At the TM level, Co7Pd (space group #187) (+0.5% biaxial strain in the (10-10) plane) shows a magnetic moment of 1.50 Bohr magnetons per atom.

At the DFT-r2SCAN level, Co3AgNi4 (space group #123) (on the lattice of Co3CuNi4) shows a magnetic moment of 1.00 Bohr magnetons per atom.

At the DFT-PBEsol level, ZnMn2CrO6 (space group #146) (-0.75% biaxial strain in the (0001) plane) shows a magnetic moment of 0.40 Bohr magnetons per atom.

According to DFT-r2SCAN, manganous oxide (MnO) (space group #166) (-3.6% biaxial strain in the (0001) plane) has a magnetic moment of 0.00 Bohr magnetons per atom.

According to DFT (LDA), Mn2Hf2CSi2 (space group #139) (spins alternating (001) planes) has a magnetic moment of 0.00 Bohr magnetons per atom.

According to DFT-PBEsol, VFe3 (space group I4/mmm) (remark: doubtful) has a magnetic moment of 1.30 Bohr magnetons per atom.

According to DFT-PBEsol, Ti2FePd9 (space group #123) (+4.5% shear strain between [001] and [100]) has a magnetic moment of 0.37 Bohr magnetons per atom.

According to AM05, MnCo2Pt9 (space group P4/mmm) has a magnetic moment of 0.84 Bohr magnetons per atom.

According to DFT-HSE06, VZr4S6Se4 (space group #156) has a magnetic moment of 0.07 Bohr magnetons per atom.

According to DFT-r2SCAN, Cu3Fe2Co (space group #6) has a magnetic moment of 1.21 Bohr magnetons per atom.

At the BLYP level, MoAu3Te4 (space group #215) shows a magnetic moment of 0.01 Bohr magnetons per atom.

At the MS-PBEl level, Cr5Mo4Fe (space group #123) shows a magnetic moment of 0.18 Bohr magnetons per atom.

At the DFT-PBEsol level, copper iron disulfide (CuFeS2) (space group #82) (+4.5% uniaxial strain along [001]) shows a magnetic moment of 0.00 Bohr magnetons per atom.

At the HSEsol level, TiAl3N4 (space group Pm-3m) (on the lattice of Al3InN4) shows a magnetic moment of 0.10 Bohr magnetons per atom.

At the r2SCAN+D3(BJ)-ATM level, SrVAlS4 (space group #125) shows a magnetic moment of 0.29 Bohr magnetons per atom.

At the SCAN+rVV10 level, Ti4CoCu (space group #123) (-1% biaxial strain in the (110) plane) shows a magnetic moment of 0.12 Bohr magnetons per atom.

According to WC, Ba2RuPbS6 (space group #123) (at 4 GPa) has a magnetic moment of 0.30 Bohr magnetons per atom.

At the WC level, L10 CoPt shows a magnetic moment of 1.14 Bohr magnetons per atom. When it is measured, the net moment is 1.2 μB/atom.

At the DFT-r2SCAN level, KRhF6 (space group R-3) (+1% biaxial strain in the (10-10) plane) shows a magnetic moment of 0.25 Bohr magnetons per atom.

At the HISS level, Ta2TiVO8 (space group #65) shows a magnetic moment of 0.25 Bohr magnetons per atom.

According to DFT-r2SCAN, MnBPb (space group #11) (spins up-up-down-down) has a magnetic moment of 0.00 Bohr magnetons per atom.

According to N12, Mn3FeRu12 (space group Im-3m) has a magnetic moment of 0.29 Bohr magnetons per atom.

At the DFT (LDA) level, Co3Pd5 (space group P4/mmm) (-1.5% biaxial strain in the (001) plane) shows a magnetic moment of 0.90 Bohr magnetons per atom.

According to DFT (LDA), WRhCoCu (space group #216) has a magnetic moment of 0.00 Bohr magnetons per atom.

At the AM05 level, HfFe6Ge6 (space group #191) (-0.8% biaxial strain in the (10-10) plane) shows a magnetic moment of 0.58 Bohr magnetons per atom.

According to DFT-PBEsol, Nb2Fe3Co (space group #194) (at 12 GPa) has a magnetic moment of 0.31 Bohr magnetons per atom.

At the DFT-r2SCAN level, Li2CrBr4 (space group C2/m) (on the lattice of Li2CrCl4) shows a magnetic moment of 0.00 Bohr magnetons per atom.

At the DFT-HSE06 level, inverse Heusler Mn2CoAl (+1.8% shear strain between [110] and [001]) (remark: doubtful) shows a magnetic moment of 0.50 Bohr magnetons per atom. In the lab, unstrained Mn2CoAl (inverse Heusler, F-43m) shows a saturation moment per atom of 0.5 μB.

According to DFT-r2SCAN, FeNi3B4 (space group #25) has a magnetic moment of 0.20 Bohr magnetons per atom.

At the AM05+SOC level, NpH3 (space group P-3m1) shows a magnetic moment of 0.00 Bohr magnetons per atom.

At the OFR2 level, TaMnPd6 (space group #123) shows a magnetic moment of 0.57 Bohr magnetons per atom.

At the DFT-PBEsol level, Co5Ge (space group #65) shows a magnetic moment of 1.00 Bohr magnetons per atom.